First-principles data

Formula	Space group	System	Method	Remark	Result	experiment
LiSnNO	Pca21	-	PBE+D3(BJ)	-	volume per atom 13.1 Å³ per atom	-
anatase TiO2	I41/amd	-	MACE-MPA-0+D3(BJ) (machine-learned potential)	-	volume per atom 11.6 Å³ per atom	volume 11.36 Å³/atom (diffraction)
AuIr	Pm-3m, #221	-	SevenNet-0 (machine-learned potential)	-	volume per atom 16.2 Å³ per atom	-
Ba2SrTi3O9	Amm2	-1.5% biaxial strain in the (001) plane	DFT-PBEsol	-	computed minimum vertical band gap 2.162 eV	-
ordered Hg0.5Zn0.5S	Cm, #8	+0.8% biaxial strain in the (001) plane	DFT (r2SCAN)	-	longest Hg–X distance (X = first-shell neighbor) 2.581 Å; out-of-plane strain normal to (001) -0.943 %	-
SbCoNi2O6	R3	-	PBE+U	-	formation energy from the elements -1.45 eV per atom	-
beta-K2SO4-type Ba2O4Si	-	at 2 GPa	DFT-PBEsol	-	longest Ba–X distance (X = first-shell neighbor) 2.827 Å; volumetric strain -2.378 %	-
NaNbO3	R3c	-	DFT (LDA)	doubtful: it includes the strain energy of another functional's geometry	formation energy from the elements -2.86 eV per atom	NaNbO3 (Pbcm): formation enthalpy -1315.9 kJ/mol, or -2.7277 eV/atom (298 K)
InTe	-	free-standing 2D crystal, -2% biaxial strain in its plane	PBE0@PBE	-	computed minimum vertical band gap 3.068 eV	-
AlN2Nb	P-3m1, #164	+1.2% biaxial strain in the (0001) plane	DFT-PBE	-	out-of-plane strain normal to (0001) -0.363 %	-
Fe2PSe5	Imma	-	DFT-PBEsol	-	computed energy band gap 0.00 eV	-
ordered Ge1.5Si1.5N4	P-6, #174	+3% biaxial strain in the (0001) plane	GLLB-SC	-	computed energy band gap 4.14 eV	-
NbW2	Fmmm	-	rev-vdW-DF2	-	volume per atom 16.5 Å³ per atom	-
cubic FeLaO3	Pm-3m, #221	at 2 GPa	DFT-PBEsol	-	computed energy band gap 0.00 eV	-
AuHO2	Pmn2_1, #31	-	LAK	doubtful: the cell's symmetry or starting geometry may have kept it from a lower structure	mean density of states in a window of roughly ±0.2 eV centred on EF 0.362 states/eV per atom	-
ordered Ge0.2Si0.8C	I-4, #82	on the lattice of SnSi4C5	AM05	doubtful	CBM effective mass 0.31 m0	-
2H-WS2	P63/mmc	-	DFT (LDA)	-	volume per atom 17.1 Å³ per atom	volume 17.68 Å³/atom (diffraction)
CdH2O4Si	Pm, #6	-	DFT-PBEsol	-	volume per atom 8.2 Å³ per atom	-
Ge7Si6Sn	R3m, #160	+1% uniaxial strain along [0001]	DFT-PBEsol	-	computed energy band gap 0.00 eV	-
B6Sb5N	P31m	-	DFT-PBE	-	volume per atom 15.8 Å³ per atom	-
GeHfN4Sn2	Cm, #8	+2.25% uniaxial strain along [100], other dimensions held	DFT-PBE	-	average nearest-neighbor distance 2.007 Å; smallest first-neighbour distance of hafnium 2.039 Å; longest Hf–X distance (X = first-shell neighbor) 2.097 Å	-
Al2O6PbSr	P4/mmm, #123	at 4 GPa	DFT-PBEsol	-	mean density of states in a window of roughly ±0.2 eV centred on EF 0.523 states/eV per atom	-
BaCaMg4P4	P2/m, #10	+3% biaxial strain in the (100) plane	GLLB-SC	-	CBM effective mass 0.40 m0	-
zinc blende CZr	-	-	PET-OMat-S (machine-learned potential)	-	volume per atom 16.5 Å³ per atom	CZr (Fm-3m): volume 12.98 Å³/atom (298 K, diffraction)